compound  symmetry  case  experiment  method  result
Zn₂CuGaSe₄  Fmm2  -  -  Hartree-Fock  strong-absorption onset (α = 10 μm⁻¹) 9.012 eV; R(589 nm) 10.19 %; refractive index at 589 nm 1.938; optical extinction coefficient at a wavelength of 589 nm 0.000; refractive index at 193 nm 2.131; optical extinction coefficient at a wavelength of 193 nm 0.000
PbFCl-type bismuth oxide bromide  -  -  BiOBr (layered BiOBr, P4/nmm): refractive index 2.2 (nanostructure, at 1550 nm, in the basal plane, spectral ellipsometry)  r²SCAN+D3(BJ)  strong-absorption onset (α = 10 μm⁻¹) 3.731 eV; R(589 nm) 20.56 %; refractive index at 589 nm 2.659; optical extinction coefficient at a wavelength of 589 nm 0.000; refractive index at 193 nm 2.061; optical extinction coefficient at a wavelength of 193 nm 2.310
Ca2Si3O8  C2/m  -0.5% biaxial strain in the (001) plane  -  r2SCAN  strong-absorption onset (α = 10 μm⁻¹) 6.841 eV; R(589 nm) 7.695 %; refractive index at 589 nm 1.768; optical extinction coefficient at a wavelength of 589 nm 0.000; refractive index at 193 nm 2.050; optical extinction coefficient at a wavelength of 193 nm 0.090
CH₆N₃O₄Re  P1̄  at 2 gigapascals  -  HSE06+D3(BJ)  strong-absorption onset (α = 10 μm⁻¹) 5.557 eV; R(589 nm) 9.400 %; refractive index at 589 nm 1.884; optical extinction coefficient at a wavelength of 589 nm 0.000; refractive index at 193 nm 1.682; optical extinction coefficient at a wavelength of 193 nm 1.047
Sr₃ZnO₄  Amm2  fixed Ba₃ZnO₄ cell  -  PBEsol  strong-absorption onset (α = 10 μm⁻¹) 2.753 eV; R(589 nm) 13.71 %; refractive index at 589 nm 2.156; optical extinction coefficient at a wavelength of 589 nm 0.182; refractive index at 193 nm 1.683; optical extinction coefficient at a wavelength of 193 nm 0.899
MgAl2SnO6  P-3m1  -  -  HSE06+D3  strong-absorption onset (α = 10 μm⁻¹) 6.315 eV; R(589 nm) 6.854 %; refractive index at 589 nm 1.709; optical extinction coefficient at a wavelength of 589 nm 0.008; refractive index at 193 nm 1.927; optical extinction coefficient at a wavelength of 193 nm 0.174
cubic antiperovskite Ca₃GeO  Pm3̄m  +3% biaxial strain parallel to (001), zero out-of-plane strain  -  HSE12s  strong-absorption onset (α = 10 μm⁻¹) 1.187 eV; R(589 nm) 35.33 %; refractive index at 589 nm 3.402; optical extinction coefficient at a wavelength of 589 nm 1.290; refractive index at 193 nm 1.202; optical extinction coefficient at a wavelength of 193 nm 1.471
MgGa2SiO6  R3  -  -  PBEsol  strong-absorption onset (α = 10 μm⁻¹) 4.885 eV; R(589 nm) 11.01 %; refractive index at 589 nm 1.993; optical extinction coefficient at a wavelength of 589 nm 0.000; refractive index at 193 nm 2.246; optical extinction coefficient at a wavelength of 193 nm 0.451
orthorhombic cesium lead bromide  -  ε_[010] = -0.8%, uniaxial  -  r2SCAN  strong-absorption onset (α = 10 μm⁻¹) 4.198 eV; R(589 nm) 12.49 %; refractive index at 589 nm 2.093; optical extinction coefficient at a wavelength of 589 nm 0.000; refractive index at 193 nm 1.249; optical extinction coefficient at a wavelength of 193 nm 1.496
BaSrTl₂I₆  R3  ε_[0001] = +3%, uniaxial  -  HSE06  strong-absorption onset (α = 10 μm⁻¹) 4.522 eV; R(589 nm) 11.19 %; refractive index at 589 nm 2.006; optical extinction coefficient at a wavelength of 589 nm 0.000; refractive index at 193 nm 1.704; optical extinction coefficient at a wavelength of 193 nm 1.565
CuNbO₃  P2₁/c  biaxially strained by -1% in the (001) plane  -  GW (G₀W₀@r²SCAN)  strong-absorption onset (α = 10 μm⁻¹) 1.874 eV; R(589 nm) 33.23 %; refractive index at 589 nm 3.534; optical extinction coefficient at a wavelength of 589 nm 0.784; refractive index at 193 nm 2.386; optical extinction coefficient at a wavelength of 193 nm 1.422
CsInBiH  P3m1  biaxially strained by -2% in the (0001) plane  -  PBEsol  strong-absorption onset (α = 10 μm⁻¹) 1.647 eV; R(589 nm) 36.99 %; refractive index at 589 nm 3.855; optical extinction coefficient at a wavelength of 589 nm 0.949; refractive index at 193 nm 0.603; optical extinction coefficient at a wavelength of 193 nm 1.441
HfZrSi2C4  P3m1  -  -  ωB97X  strong-absorption onset (α = 10 μm⁻¹) 5.816 eV; R(589 nm) 19.31 %; refractive index at 589 nm 2.568; optical extinction coefficient at a wavelength of 589 nm 0.000; refractive index at 193 nm 3.227; optical extinction coefficient at a wavelength of 193 nm 1.470
Sb₂STe₂  P2/m  ε_[010] = -2%, uniaxial  -  HSE06+D3  strong-absorption onset (α = 10 μm⁻¹) 1.168 eV; R(589 nm) 56.48 %; refractive index at 589 nm 5.216; optical extinction coefficient at a wavelength of 589 nm 3.051; refractive index at 193 nm 1.155; optical extinction coefficient at a wavelength of 193 nm 1.804
SiSSe  P2₁/c  -  -  rev-vdW-DF2  strong-absorption onset (α = 10 μm⁻¹) 3.203 eV; R(589 nm) 21.82 %; refractive index at 589 nm 2.753; optical extinction coefficient at a wavelength of 589 nm 0.000; refractive index at 193 nm 2.409; optical extinction coefficient at a wavelength of 193 nm 1.815
bismuth germanate  I4/mmm  uniaxial strain ∥ [110]: +4.5%, transverse dimensions constant  unstrained Bi4Ge3O12 (phase not stated): refractive index 2.15 (single crystal, scintillator)  rev-vdW-DF2  strong-absorption onset (α = 10 μm⁻¹) 3.346 eV; R(589 nm) 23.09 %; refractive index at 589 nm 2.848; optical extinction coefficient at a wavelength of 589 nm 0.079; refractive index at 193 nm 2.296; optical extinction coefficient at a wavelength of 193 nm 2.147
Bi₂SnO₅  Cmc2₁  -  -  HSE06  strong-absorption onset (α = 10 μm⁻¹) 4.191 eV; R(589 nm) 14.76 %; refractive index at 589 nm 2.248; optical extinction coefficient at a wavelength of 589 nm 0.000; refractive index at 193 nm 2.192; optical extinction coefficient at a wavelength of 193 nm 1.161
calcite-type GaBO3  R-3c  on the lattice of IrBO3  -  r2SCAN  strong-absorption onset (α = 10 μm⁻¹) 6.007 eV; R(589 nm) 9.343 %; refractive index at 589 nm 1.880; optical extinction coefficient at a wavelength of 589 nm 0.000; refractive index at 193 nm 2.423; optical extinction coefficient at a wavelength of 193 nm 0.379
Ca2PN3  Cmce  -  -  PBEsol  strong-absorption onset (α = 10 μm⁻¹) 3.460 eV; R(589 nm) 18.07 %; refractive index at 589 nm 2.479; optical extinction coefficient at a wavelength of 589 nm 0.000; refractive index at 193 nm 2.490; optical extinction coefficient at a wavelength of 193 nm 1.212
rhombohedral Ba₂BiTaO₆  -  -  -  GW (G₀W₀@PBEsol)  strong-absorption onset (α = 10 μm⁻¹) 4.146 eV; R(589 nm) 15.04 %; refractive index at 589 nm 2.267; optical extinction coefficient at a wavelength of 589 nm 0.000; refractive index at 193 nm 2.610; optical extinction coefficient at a wavelength of 193 nm 1.491
Sn₃GeTe₄  P2/c  ε_[001] = +1.5%, uniaxial  -  HSE06  strong-absorption onset (α = 10 μm⁻¹) 0.944 eV; R(589 nm) 72.20 %; refractive index at 589 nm 4.271; optical extinction coefficient at a wavelength of 589 nm 5.802; refractive index at 193 nm 1.370; optical extinction coefficient at a wavelength of 193 nm 1.649
Pb4GaTaO8  Cmmm  on the lattice of Ba4GaTaO8  -  r2SCAN  strong-absorption onset (α = 10 μm⁻¹) 3.184 eV; R(589 nm) 23.17 %; refractive index at 589 nm 2.856; optical extinction coefficient at a wavelength of 589 nm 0.000; refractive index at 193 nm 2.044; optical extinction coefficient at a wavelength of 193 nm 1.987
Cd₃HgS₄  R3m  biaxially strained by +3% in the (112̄0) plane  -  mBJ  strong-absorption onset (α = 10 μm⁻¹) 3.245 eV; R(589 nm) 17.05 %; refractive index at 589 nm 2.380; optical extinction coefficient at a wavelength of 589 nm 0.228; refractive index at 193 nm 2.645; optical extinction coefficient at a wavelength of 193 nm 1.038
Ba₂Sr₄TiO₈  I4/mmm  -  -  r2SCAN  strong-absorption onset (α = 10 μm⁻¹) 3.738 eV; R(589 nm) 11.86 %; refractive index at 589 nm 2.051; optical extinction coefficient at a wavelength of 589 nm 0.000; refractive index at 193 nm 1.980; optical extinction coefficient at a wavelength of 193 nm 0.644
alpha-gallium(III) oxide  -  under +2.25% shear between [112̄0] and [11̄00]  Ga2O3 (R-3c): refractive index 2.01 (film, 269 nm, at 633 nm, spectroscopic ellipsometry)  r2SCAN  strong-absorption onset (α = 10 μm⁻¹) 4.825 eV; R(589 nm) 11.01 %; refractive index at 589 nm 1.993; optical extinction coefficient at a wavelength of 589 nm 0.000; refractive index at 193 nm 2.256; optical extinction coefficient at a wavelength of 193 nm 0.302
Ruddlesden-Popper barium orthostannate  -  ε_[110] = -1%, uniaxial  -  PBEsol  strong-absorption onset (α = 10 μm⁻¹) 4.051 eV; R(589 nm) 14.27 %; refractive index at 589 nm 2.214; optical extinction coefficient at a wavelength of 589 nm 0.000; refractive index at 193 nm 2.349; optical extinction coefficient at a wavelength of 193 nm 1.054
Ni2GeO4  Fd-3m  at 5 GPa  -  HSE06  strong-absorption onset (α = 10 μm⁻¹) 5.317 eV; R(589 nm) 10.00 %; refractive index at 589 nm 1.925; optical extinction coefficient at a wavelength of 589 nm 0.000; refractive index at 193 nm 2.118; optical extinction coefficient at a wavelength of 193 nm 0.482
Sn₂LaTaO₆  R3̄  -  -  HSE06  strong-absorption onset (α = 10 μm⁻¹) 3.885 eV; R(589 nm) 15.37 %; refractive index at 589 nm 2.289; optical extinction coefficient at a wavelength of 589 nm 0.000; refractive index at 193 nm 2.580; optical extinction coefficient at a wavelength of 193 nm 1.213
As4Se2S3  C2/c  -1.2% uniaxial strain along [100]  -  r²SCAN+rVV10  strong-absorption onset (α = 10 μm⁻¹) 1.743 eV; R(589 nm) 35.85 %; refractive index at 589 nm 3.731; refractive index at 193 nm 1.966; optical extinction coefficient at a wavelength of 193 nm 1.802
Ba3ZnSe4  R-3c  +1.6% uniaxial strain along [0001], other dimensions held  -  evGW@r²SCAN  strong-absorption onset (α = 10 μm⁻¹) 3.945 eV; R(589 nm) 15.08 %; refractive index at 589 nm 2.269; optical extinction coefficient at a wavelength of 589 nm 0.000; refractive index at 193 nm 2.798; optical extinction coefficient at a wavelength of 193 nm 1.491
CaSn₂Te₃  P3̄m1  -  -  r2SCAN  strong-absorption onset (α = 10 μm⁻¹) 1.581 eV; R(589 nm) 54.31 %; refractive index at 589 nm 5.797; optical extinction coefficient at a wavelength of 589 nm 2.134; refractive index at 193 nm 0.946; optical extinction coefficient at a wavelength of 193 nm 1.532
NaLiRaSnSe₄  I4̄  biaxially strained by -2.4% in the (001) plane  -  rSCAN  strong-absorption onset (α = 10 μm⁻¹) 2.986 eV; R(589 nm) 19.17 %; refractive index at 589 nm 2.558; optical extinction coefficient at a wavelength of 589 nm 0.000; refractive index at 193 nm 1.976; optical extinction coefficient at a wavelength of 193 nm 1.693